Zr3GeN [Cmcm] by r2SCAN, harmonic -> lowest zone-centre optical mode frequency calculated with r2SCAN (negative if imaginary) 122 cm^-1, r2SCAN wavenumber of the highest optical mode at Γ excluding the non-analytical term 541 cm^-1, r2SCAN frequency of the softest cell-doubling mode (imaginary shown as negative) 69 cm^-1, frequency of the leading phonon instability in r²SCAN (negative, 0 if no mode is unstable) 0 cm^-1, upper limit of the r2SCAN phonon spectrum 541 cm^-1, centre of gravity of the r²SCAN vibrational density of states 239 cm^-1
BaYb2O4 [Pnma] by r2SCAN -> volume per atom 15.0 Å³ per atom
potassium nitrite [P2_1/c] by r2SCAN -> volume per atom 17.6 Å³ per atom; vs measured: KNO2 (Cm): volume 18.41 Å³/atom (diffraction)
CeIr2 [Fd-3m], (211) surface by PBEsol -> surface energy σ 2.10 J/m^2
La3Pd4Al4 [Immm] by r2SCAN -> ΔE_f -0.88 eV atom⁻¹
Sr2CuO3 [Immm] by r2SCAN+U -> ΔE_f -2.38 eV atom⁻¹
LiBa2Zn [R3m] by rev-vdW-DF2 -> computed band gap E_g 0.00 eV
MnNi5 (131) surface [Cmmm] by RPBE -> DFT (RPBE) adsorption energy for H* -0.45 eV, DFT (RPBE) adsorption energy for O* -0.05 eV, difference in energy of adsorption (H minus O) at the GGA-RPBE level -0.40 eV
tin [F-43m], no spin by r2SCAN+rVV10 -> volume per atom 34.5 Å³ per atom; vs measured: Sn (I41/amd): volume 27.06 Å³/atom (298 K, diffraction)
Zr3Bi2Te [P6_3/mmc] by r2SCAN+rVV10 -> ΔE_f -0.57 eV atom⁻¹
In31TcTe16Se32 [Cm] by r2SCAN+rVV10 -> volume per atom 33.7 Å³ per atom
zincblende magnesium selenide [F-43m], iron on the magnesium site (FeMg) by the study of a defect in HSE06 (with r2SCAN+rVV10's lattice and size correction) -> donor ionisation energy E_C − E_D calculated with HSE06 2.74 eV, HSE06 depth of the defect's deepest level from the nearer band edge 0.92 eV
tricalcium aluminate (0001) surface [R-3] by r2SCAN -> surface energy σ 1.28 J/m^2
Zr4Re3 [P6/mmm], (10-12) surface by r2SCAN -> surface energy σ 2.31 J/m^2
SrAg2SnS4 [I222] by r2SCAN+rVV10 -> ΔE_f -0.88 eV atom⁻¹
MoPd2 (015) surface [Immm] by r2SCAN -> vacuum work function 4.81 eV